DFT results

Co6Sc3TiZr2 (space group Cmmm), -1.2% biaxial strain in the (001) plane by GGA-PBEsol => net magnetic moment μ 0.23 μ_B/atom
epsilon-Co3N, +1.5% uniaxial strain along [0001] by PBEsol+SOC => net magnetic moment μ 0.67 μ_B/atom
NiCN2 (space group R-3m), -3% biaxial strain in the (0001) plane by r2SCAN meta-GGA => net magnetic moment μ 0.00 μ_B/atom
BaCoIr2 (space group R3m) by GGA-PBEsol => net magnetic moment μ 0.48 μ_B/atom
Cu6MoNb (space group P4/mmm), on the lattice of NbMoAl6 by PBEsol+SOC => net magnetic moment μ 0.24 μ_B/atom
AgTi (space group Pmma), -2.4% biaxial strain in the (010) plane by r2SCAN meta-GGA => net magnetic moment μ 0.65 μ_B/atom
Al4FeMn (space group P4/mmm) by DFT-LDA => net magnetic moment μ 0.15 μ_B/atom
cubic O3RuSr by SCAN => net magnetic moment μ 0.40 μ_B/atom; vs measured: O3RuSr (orthorhombic): saturation moment per atom 0.28 μB (low temperature)
CoFe6Ni2Pd3 (space group C2/m) by r2SCAN meta-GGA => net magnetic moment μ 1.85 μ_B/atom
quaternary Heusler CoMnNiSn by PBEsol+SOC => net magnetic moment μ 1.24 μ_B/atom; vs measured: saturation moment per atom 1.2 μB (5 K, magnetisation isotherm to 50 kOe)
CoFe2Pt6Zr3 (space group C2/m) by DFT-LDA => net magnetic moment μ 0.37 μ_B/atom
Co6TaV (space group Cmmm) by BEEF-vdW (remark: doubtful) => net magnetic moment μ 0.60 μ_B/atom
InNiBi (space group F-43m), on the lattice of InNiSb by DFT-LDA => net magnetic moment μ 0.00 μ_B/atom
Co3Mo (space group Pm-3m) by r2SCAN meta-GGA => net magnetic moment μ 0.30 μ_B/atom
Ba2FeO3 (space group Immm) by r2SCAN meta-GGA => net magnetic moment μ 0.66 μ_B/atom
Pb2MnTeO6 (space group Fm-3m), on the lattice of Ba2MnTeO6 by GGA-PBEsol => net magnetic moment μ 0.50 μ_B/atom